DFT results

At the DFT (PBEsol) level, AgCuHgGeS4 in I-4 (uniaxial strain ε = -1% along [100]) shows an energy relative to the unstrained cell of 0.260 meV/atom and a uniaxial stress, positive in tension of -0.375 GPa.
According to rigid-ion Morse (force field), TiGeO4 in I-4 (remark: doubtful) has a volume of 22.0 Å³ per atom.
According to DFT (r2SCAN), PbSn2ZnTe4 in P4mm (at 8 GPa) has a change in volume of -13.46 %.
According to hybrid DFT (HSE06), Pt7NiGe4 in C2/m has an energy of formation of -0.44 eV per atom.
According to DFT (PBEsol), SrAuS2 in R-3m (remark: doubtful: the cell's symmetry or starting geometry may have kept it from a lower structure) has an energy of formation of -0.82 eV per atom.
According to DFT (PBEsol), TaAl intermetallic in Pm-3m has a density of states within about 0.2 eV of the Fermi level of 0.923 states/eV per atom.
At the DFT (r2SCAN) level, the sodium manganese tin telluride Na2MnSnTe4 in P-4 (remark: doubtful: it relaxed to a cell whose proportions differ from the given one's by over 8%) shows a net moment of 0.00 μB per atom.
According to MS-PBEl, C10H6F2AuI4N2 in P-1 (remark: doubtful: it includes the strain energy of another functional's geometry) has an energy of formation of 0.00 eV per atom.
According to DFT (r2SCAN), Fe14CoCd intermetallic in Cmmm (under biaxial strain of +2.4% in the (001) plane, other dimensions fixed) has a mean distance to the nearest neighbour of 2.482 Å, a shortest distance from Fe to its first shell of neighbours of 2.409 Å and a longest distance from Fe to its first shell of neighbours of 3.161 Å.
At the SCAN+rVV10 level, TiPt3Se6Te2 in P3m1 (using the HfPt3Se6Te2 cell parameters) shows a calculated band gap of 0.00 eV.
At the DFT (r2SCAN) level, the hafnium titanium nitride HfTi4N in C2/c ((010)-plane biaxial strain: +3.6%) shows a volume of 16.5 Å³ per atom.
According to DFT (LDA), the uranium nickel phosphide UNiP2 in P4/nmm ((001)-plane biaxial strain: +0.5%) has a net moment of 0.24 μB per atom.
According to HSEsol, stannite-type Cu2CdSnTe4 has a calculated smallest direct gap of 0.579 eV.
At the rVV10 level, C14H16Cl2N2O6 in P-1 ((100)-plane biaxial strain: -2.4%) shows a calculated smallest direct gap of 1.446 eV.
At the DSH level, C6H6N2O2 in Pna21 (pressure: 4 GPa) shows a calculated smallest direct gap of 5.285 eV.
At the PET-MAD-S 1.6 (machine-learned potential) level, the palladium platinum boride PdPtB in Fdd2 shows a transverse speed of sound in a polycrystal of 1.713 km/s and an elastic Debye temperature of 245.6 K.
At the PET-MAD-S 1.6+D3(BJ) (machine-learned potential) level, SiCl3 in R-3 (-1.6% biaxial strain in the (0001) plane) shows a volume of 27.8 Å³ per atom.
At the DFT (PBEsol) level, Nb3Zr2W3 intermetallic in Immm (using the Nb3V2W3 cell parameters) shows an elastic Debye temperature of 329.5 K.
According to PET-OMat-S (machine-learned potential), EuFe5 intermetallic in P6/mmm has an energy of formation of 0.17 eV per atom.
At the DFT (PBEsol) level, Ag2TiS3 in Cc shows a hole mass (harmonic mean over directions) of 0.896 m_e.
According to HSEsol, Fe5Co2Ni5 intermetallic in C2/m (strained +2.25% in shear between [010] and [001]) has a density of states within about 0.4 eV of the Fermi level of 0.308 states/eV per atom, a spin polarisation near the Fermi level of -34.15 % and a largest spin moment on one atom of 3.312 μB.
Experiment gives Cu2SiS3 (Cc) a band gap of 2.56 eV (powder). At the r2SCAN+D3(BJ)-ATM level, monoclinic Cu2SiS3 shows a calculated smallest direct gap of 1.685 eV.
At the DFT (LDA) level, the beryllium cadmium telluride Be2CdTe3 in I4/mmm shows a density of states within about 0.2 eV of the Fermi level of 0.340 states/eV per atom.
According to DFT (r2SCAN), Pb3ZnS2Se2 in R3m has an energy of formation of -0.61 eV per atom.